Calculated properties

Q: What does DFT-r2SCAN give for SrCaTi₂O₆ (space group I-42m, tetragonal) ((001) in-plane biaxial strain of -3.6%)?
A: The average volume per atom is 11.0 Å³/atom.

Q: What does PET-OMat-S (machine-learned potential) give for cubic SrRuO3 (space group Pm-3m) (remark: not the ground state)?
A: The average volume per atom is 12.5 Å³/atom.
Experimentally, SrRuO3 (Pnma) has a volume of 12.08 Å³/atom (diffraction).

Task: estimate the MACE-MPA-0 (machine-learned potential) result for orthorhombic ZnSiN2 (space group Pna21) (+0.5% uniaxial strain along [100]).
Answer: average volume per atom 10.7 Å³/atom

Q: What does rVV10 give for NbSnMo₂S₈ (space group P-6m2, hexagonal)?
A: The average volume per atom is 20.0 Å³/atom.

Task: estimate the rev-vdW-DF2 result for SnZnS₂ (space group R-3m, rhombohedral) (ε_[0001] = +1%, uniaxial).
Answer: average volume per atom 25.1 Å³/atom

Task: estimate the SevenNet-l3i5 (machine-learned potential) result for Cd₃B₂Sn₃C₂ (space group P-6m2, hexagonal) ((0001) in-plane biaxial strain of +0.8%).
Answer: average volume per atom 18.4 Å³/atom

Task: estimate the DFT-PBEsol result for MoAlGe (space group P3₂12, trigonal).
Answer: average volume per atom 14.8 Å³/atom

Task: estimate the DFT-PBEsol result for Cs₂AuBiI₆ (space group P4/mmm, tetragonal).
Answer: average volume per atom 42.9 Å³/atom

Q: What does MACE-MPA-0 (machine-learned potential) give for In₄AlP₃As₂ (space group R3m, rhombohedral)?
A: The average volume per atom is 26.5 Å³/atom.

Q: What does DFT-PBE give for Ga₃AlO₆ (space group Cm, monoclinic)?
A: The average volume per atom is 10.6 Å³/atom.

Q: What does PBE+U give for RbZnFeF₆ (space group Imma, orthorhombic)?
A: The average volume per atom is 16.2 Å³/atom.

Task: estimate the DFT (LDA) result for ZrWSiN (space group R3m, rhombohedral).
Answer: average volume per atom 13.7 Å³/atom

Q: What does PET-MAD-S 1.6 (machine-learned potential) give for Ca₂ZnN₂ (space group I4/mmm, tetragonal)?
A: The average volume per atom is 15.9 Å³/atom.
In the lab, it shows a volume of 16.26 Å³/atom (diffraction).

Task: estimate the DFT-r2SCAN result for Re₃B (space group Cmcm, orthorhombic).
Answer: average volume per atom 12.3 Å³/atom
As measured, it has a volume of 12.21 Å³/atom (diffraction).

Q: What does DFT-PBEsol give for WMo₃N₄ (space group Fmm2, orthorhombic) (ε_[010] = -0.8%, uniaxial)?
A: The average volume per atom is 9.9 Å³/atom.

Q: What does DFT-PBE give for B2NP (space group P-4m2) (Pm order with 67% unlike pairs)?
A: The average volume per atom is 8.8 Å³/atom.

Q: What does DFT-PBEsol give for Ta2Nb3As5 (space group C2/m) (at 6 GPa)?
A: The average volume per atom is 17.5 Å³/atom.

Q: What does DFT-r2SCAN give for NaBiZrTiO₆ (space group Cm, monoclinic)?
A: The average volume per atom is 15.9 Å³/atom.

Q: What does PET-OMAD-S (machine-learned potential) give for WMoSi2C4 (space group P3m1) (-1% biaxial strain in the (0001) plane)?
A: The average volume per atom is 11.3 Å³/atom.

Task: estimate the PET-OMat-S (machine-learned potential) result for AuPdSn2 (space group P-31m) (at 4 GPa).
Answer: average volume per atom 21.2 Å³/atom

Task: estimate the DFT-PBEsol result for PdNi (space group P-3m1, trigonal) ((0001) in-plane biaxial strain of -3%).
Answer: average volume per atom 12.3 Å³/atom

Task: estimate the AM05 result for GeSiO₄ (space group Pnc2, orthorhombic).
Answer: average volume per atom 8.5 Å³/atom

Task: estimate the DFT-PBEsol result for CdZn₉ (space group Amm2, orthorhombic) ((001) in-plane biaxial strain of -1.5%).
Answer: average volume per atom 14.7 Å³/atom

Task: estimate the MACE-MPA-0 (machine-learned potential) result for InGaSeTe (space group P4mm, tetragonal).
Answer: average volume per atom 24.6 Å³/atom

Q: What does SevenNet-0 (machine-learned potential) give for Nb3MoO8 (space group C222) (remark: doubtful: it relaxed to a cell whose proportions differ from the given one's by over 8%)?
A: The average volume per atom is 13.6 Å³/atom.

Q: What does vdW-DF-cx give for TaSnPtS6 (space group P3m1)?
A: The average volume per atom is 20.1 Å³/atom.

Q: What does DFT-PBE give for fcc Ir (space group Fm-3m, cubic)?
A: The average volume per atom is 14.4 Å³/atom.
Experiment gives it a volume of 14.15 Å³/atom (diffraction).

Q: What does PBE+U give for GdNbV₄ (space group P-3m1, trigonal)?
A: The average volume per atom is 16.9 Å³/atom.

Task: estimate the DFT-r2SCAN result for Cs₂TiPCl (space group P-6m2, hexagonal).
Answer: average volume per atom 37.3 Å³/atom

Task: estimate the PET-MAD-S 1.6 (machine-learned potential) result for SrAlGeH (space group P3m1).
Answer: average volume per atom 19.4 Å³/atom

Task: estimate the MACE-MPA-0 (machine-learned potential) result for LiAgS (space group F-43m, cubic).
Answer: average volume per atom 18.4 Å³/atom

Q: What does PET-MAD-S 1.6 (machine-learned potential) give for ZrTiO₄ (space group Cmmm, orthorhombic) ((001) in-plane biaxial strain of -2%)?
A: The average volume per atom is 11.3 Å³/atom.